DFT results

tetragonal V4Rh in #87 by HSE → calculated electronic band gap 0.00 eV
Au2InAl3 in P-4m2 by HSE → compression modulus 104 GPa
monoclinic Nb4VCrC2N4 in #8, +1.5% biaxial strain in the (100) plane by r²SCAN+SOC → atomic volume 10.4 Å^3/atom
monoclinic La2ZnHgHf2As6 in #6 by TM → calculated electronic band gap 0.00 eV
monoclinic Ag2Ga2STe3 in #5 by GGA-PBEsol → compression modulus 52 GPa
SrO2 in Cmcm, -1% biaxial strain in the (001) plane by r²SCAN → lowest Γ-point phonon frequency excluding acoustic modes (imaginary reported as negative) 93.74 cm⁻¹, mean clamped-ion dielectric constant 2.687, polarization-averaged long-wavelength refractive index 1.639
Mn2C in I4/mcm, on the lattice of Mn2B by GGA-PBEsol → lowest Γ-point phonon frequency excluding acoustic modes (imaginary reported as negative) -279.1 cm⁻¹
3R-molybdenum disulphide, at 4 GPa by r²SCAN+D3(BJ) (remark: without LO-TO splitting) → highest Γ-point phonon frequency 479 cm⁻¹; vs measured: MoS2 (P63/mmc) at ambient pressure: highest zone-centre phonon = 470 cm⁻¹ (300 K, infrared reflectivity)
Ag2CdTiSe2Te2 in Fmm2 by HSE → atomic volume 29.7 Å^3/atom
rhombohedral ordered Mg0.2Zn0.8Te in #166 by TPSS (remark: doubtful: it includes the strain energy of another functional's geometry) → E_f -0.29 eV/atom
rhombohedral ZnBi2SnO6 in #146 by HSE → calculated electronic band gap 4.27 eV
monoclinic titanium monoboride in #11 by r²SCAN+SOC → atomic volume 10.6 Å^3/atom; vs measured: TiB (Pnma): volume = 10.67 Å³/atom (diffraction)
tetragonal CrNi2Pd in #123 by DFT-LDA → density of states N(E) averaged over approximately EF ± 0.4 eV 1.249 states/eV per atom, near-EF spin polarization 65.00 %, maximum atom-resolved spin moment 2.343 Bohr magnetons
hexagonal HfScB4 in #191 by mBEEF → density of states N(E) averaged over approximately EF ± 0.2 eV 0.215 states/eV per atom
rhombohedral Cd2BiSbO6 in #148, on the lattice of Zn2BiSbO6 by GGA-PBEsol (remark: without LO-TO splitting) → highest Γ-point phonon frequency 707 cm⁻¹
ZnInNO in Pmc21 by revPBE0 → calculated smallest direct gap 2.052 eV
RbLiI2 in Cmcm by B3PW91 → calculated electronic band gap 5.18 eV
monoclinic Y2SiC2N6 in #12 by DFT-LDA (remark: doubtful: it includes the strain energy of another functional's geometry) → E_f -0.84 eV/atom
rhombohedral AlYO3 in #148 by GGA-PBEsol → hole effective mass (harmonic mean over directions) 1.650 m_0, Voigt–Reuss–Hill shear modulus 70.28 GPa, VRH Young's modulus 186.4 GPa, c11 304.2 GPa, c12 159.1 GPa
HfTaV2Ge2 in P4mm by SG4 → density of states N(E) averaged over approximately EF ± 0.2 eV 0.405 states/eV per atom
tetragonal Ga2SiS in #122, +2% uniaxial strain along [100] by GGA-PBEsol → strain-induced change in total energy 1.704 meV/atom, σ_uniaxial (tensile > 0) 1.309 GPa
hexagonal lanthanum fluorosulfide in #187 by DFT-LDA → E_f -3.26 eV/atom
orthorhombic KLiTe in #62 by PET-OMAD-S (machine-learned potential) → E_f -1.05 eV/atom
trigonal Cd5SnS4Te2 in #156, on the lattice of Cd5ZnS4Te2 by HSE → calculated smallest direct gap 1.035 eV